Calculated properties

According to DFT (r2SCAN), rhombohedral O3 Ti1 V1 (#161) (under biaxial strain of +2% in the (101̄0) plane) has a maximum spin magnetic moment on a single atom of 2.149 μ_B, a strain energy Es of 7.849 meV per atom and a mean in-plane stress σ∥ (positive = tensile) of 6.349 GPa.

According to LAK, MnP-type FeAs (Pnma) has a maximum spin magnetic moment on a single atom of 2.130 μ_B. In experiments on it, the ordered moment is 0.5 μB (for Fe, taking the order as a simple spiral, at 4 K, by neutron diffraction, on a powder).

At the DFT (r2SCAN) level, rutile FeF₂ (#136) shows a maximum spin magnetic moment on a single atom of 3.683 μ_B. In experiments on it, the ordered moment is 4 μB (for Fe, 23 K).

According to optB88-vdW, orthorhombic Mn3 O4 (#43) (-2.4% axial strain along [001] at fixed cross-section) has a maximum spin magnetic moment on a single atom of 4.123 μ_B. As measured, Mn3 O4 (I41/amd) has an ordered moment of 4.2 μB (give or take 0.1, for Mn²⁺ on the tetrahedral site, the largest, at 10 K, by neutron diffraction, on a powder of the natural mineral).

At the DFT (r2SCAN) level, cubic Co1 F6 Fe1 Rb2 (#225) shows a maximum spin magnetic moment on a single atom of 4.030 μ_B.

At the PBE+U level, trigonal K1 O8 Re2 V1 (#164) shows a maximum spin magnetic moment on a single atom of 2.420 μ_B.

At the DFT-PBE level, tetragonal As1 Au2 Ni1 Sr1 (#129) shows a maximum spin magnetic moment on a single atom of 0.000 μ_B.

At the PBE+U level, orthorhombic F5 Mn4 O3 (#44) shows a maximum spin magnetic moment on a single atom of 4.350 μ_B.

At the DFT-PBE level, tetragonal Cs3 Cu1 F5 (#127) shows a maximum spin magnetic moment on a single atom of 0.665 μ_B.

At the r2SCAN+D3(BJ) level, trigonal Mo3 S5 Se3 Ta1 (#156) (under biaxial strain of +1% in the (0001) plane) (remark: doubtful) shows a maximum spin magnetic moment on a single atom of 0.451 μ_B.

According to DFT-PBE, rhombohedral B1 C4 Mn2 Ti6 (#166) has a maximum spin magnetic moment on a single atom of 2.550 μ_B.

At the DFT (r2SCAN) level, monoclinic Co1 Na4 O3 (#9) shows a maximum spin magnetic moment on a single atom of 2.520 μ_B.